A (11-20) slab of ordered Ga0.25Al0.75Sb in R3m (thickness t = 8.8 Å) was studied in PBE, where its computed direct band gap equals 1.171 eV. Within LDA, a Si atom occupying a Bi lattice site in BiInIr in F-43m (1 out of 8) is found to have a substitution energy of -0.2 eV. Within BLYP, a (110) slab of NiCoMn2 in P4/mmm (thickness t = 8.1 Å) is found to have a work function φ of 4.1 eV. A (010) slab of Co3Pt2PdO6 in C2/m (thickness t = 12.7 Å) was studied in PBEsol, where its net magnetic moment μ equals 0.1 μB per atom. Within PBE, Sn substituting for In (site 1 of 2) in ZnIn2Te4 in I-4 (under -1.6% of biaxial strain in the (001) plane, 1 in 10) is found to have a lattice parameter a of 6.149 Å, a lattice parameter c of 12.85 Å, a mean distance between the dopant and its 4 nearest neighbours of 2.925 Å and a lattice volume change on a per-atom basis of 0.343 %. HfTiZrSe4Te2 in Cm was studied in rev-vdW-DF2, where its electronic DOS in a window of about ±0.4 eV centered on the Fermi energy equals 0.286 states/eV per atom and its enthalpy of mixing ΔH_mix from the C2/m end members Hf2ZrSe4Te2 and Ti2ZrSe4Te2 equals 4.261 meV/atom. When SnSe (alpha phase, Pnma) is measured, the band gap is 1.4 eV (few layers, film, 6 layers, 4.2 K, scanning tunneling spectroscopy). A sheet of alpha-SnSe in Pnma (4 layers) was studied in HSE06@PBE, where its computed energy band gap equals 1.1 eV. Within PBE0, Al2GaIn3P6 in P3m1 is found to have a computed max. energy gap near E_F of 2.419 eV and a computed HOMO-LUMO gap of 2.419 eV. Experiment gives ZrN (Fm-3m) a volume of 11.99 Å³/atom (diffraction). cubic ZrN was studied in r²SCAN, where its volume per atom equals 12 Å^3/atom. Within PBEsol, a (001) slab of AgKSiO3 in C2/c (thickness t = 10.0 Å) is found to have a specific surface energy of -0.1 J m-2. Within r²SCAN, the (11-20) surface of TiTaC2 in R-3m (4.6 Å film) is found to have an electronic DOS in a window of about ±0.2 eV centered on the Fermi energy of 0.452 states/eV per atom. Within rev-vdW-DF2, an ultrathin sheet of ordered MoSe0.5Te1.5 in Pmn21 (1L) is found to have a cleaving energy of 0.4 J m-2.